HSE03 predicts that LuKF4 [P4/mmm, No. 123] has a calculated band gap of 8.18 eV.

SevenNet-0 (machine-learned potential) predicts that C15 ScAl2 [Fd-3m] has a shear modulus (Hill average) of 32.21 GPa, a Young's modulus (Hill average) of 86.37 GPa, an elastic constant C11 of 134.2 GPa, an elastic constant C12 of 68.39 GPa, an elastic constant C44 of 31.76 GPa and a Poisson's ratio (Hill average) of 0.341.

r2SCAN predicts that Fe6AlGa [Pmmm, No. 47] (3/3 superlattice) has a density of states within about 0.4 eV of the Fermi level of 0.745 states/eV per atom, a spin polarisation near the Fermi level of -52.85 % and a largest spin moment on one atom of 2.541 μB.

r2SCAN predicts that VCoGe2 [P4/nmm, No. 129] has a lattice constant a of 3.630 Å, a lattice constant c of 8.161 Å, a density of 7.879 g/cm³, a mean distance to the nearest neighbour of 2.466 Å and a mean distance from Ge to its 4 nearest neighbours of 2.444 Å.

PBEsol predicts that AgScS2 [I-42d, No. 122] has an electron effective mass of 0.84 electron masses.

r2SCAN predicts that NiAuAg2 [R3m] has a volume of 15.8 Å³ per atom.

SCAN+rVV10 gives wolframite-type magnesium molybdate [P2/c, No. 13] (remark: doubtful: it includes the strain energy of another functional's geometry) a formation energy of -2.60 eV per atom. In experiments on MgMoO4 (C2/m), the formation enthalpy is -1400 kJ/mol (298 K, Kubaschewski's thermochemical tables).

SCAN gives rock-salt zinc telluride [Fm-3m, No. 225] (remark: doubtful: it includes the strain energy of another functional's geometry) a formation energy of -0.15 eV per atom. When ZnTe (F-43m) is measured, the formation enthalpy is -28.1 kcal/mol (298 K).

r2SCAN predicts that MgZnSe2 [Cmmm] (1 + 1 superlattice) has a formation energy of -1.10 eV per atom.

B1WC gives antiperovskite Sr3SnO (remark: doubtful: the run may have ended in a false, metastable or unconverged electronic or spin state) a calculated band gap of 0.00 eV.

HSE06 gives In3Ga3P4As2 [C222] (1 + 1 superlattice) a mean distance from Ga to its 4 nearest neighbours of 2.424 Å.

r2SCAN-L gives MoAu3 [I4/mmm, No. 139] (remark: doubtful: it includes the strain energy of another functional's geometry) a formation energy of 0.38 eV per atom.

PBEsol+DMFT gives CaNiSnGe2 [I4mm, No. 107] a largest lasting moment of a d shell in the paramagnet of 0.045 μB, a largest instantaneous moment of a d shell of 0.959 μB and a mass enhancement of the quasiparticles of 1.068.

vdW-DF-cx gives VPdPt [Pmmm, No. 47] (1/1 superlattice) a calculated band gap of 0.00 eV.

PBEsol gives Cs2Zn2AsP [P-6m2] (1 + 1 superlattice) a transverse speed of sound in a polycrystal of 2.225 km/s and an elastic Debye temperature of 239.7 K.

MACE-MPA-0 (machine-learned potential) predicts that LiPdCu6 [P4/nmm, No. 129] (2/2 superlattice) has a formation energy of -0.08 eV per atom.

WC predicts that ScGaGeTe [P2/m] (1 + 1 superlattice) (remark: doubtful: it includes the strain energy of another functional's geometry) has a formation energy of -0.48 eV per atom.

BLYP gives NbNiPt [Pmmm, No. 47] (1/1 superlattice) a volume of 15.4 Å³ per atom.

PET-OMat-S (machine-learned potential) predicts that PbMgSnTe3 [P3m1, No. 156] has a volume of 31.7 Å³ per atom.

HISS predicts that La2Au2AlInGa4 [Pmm2, No. 25] (2/2 superlattice) has a volume of 21.2 Å³ per atom.

PBEsol gives α-cristobalite germanium dioxide a volume of 14.9 Å³ per atom. In experiments on GeO2 (P42/mnm), the volume is 9.22 Å³/atom (diffraction).

PBEsol predicts that Ti2HfTaC2N2 [C2/m] (2 + 2 superlattice) has a density of states within about 0.4 eV of the Fermi level of 0.333 states/eV per atom.

SevenNet-0 (machine-learned potential) predicts that BaLu2O2 [I4/mmm] has a formation energy of -2.35 eV per atom.

PBEsol predicts that Pd4CoNi [P4/nmm] has a density of 11.29 g/cm³, a mean distance to the nearest neighbour of 2.577 Å, a lattice constant a of 2.691 Å, a lattice constant c of 22.07 Å and a mean distance from Pd to its 12 nearest neighbours of 2.686 Å.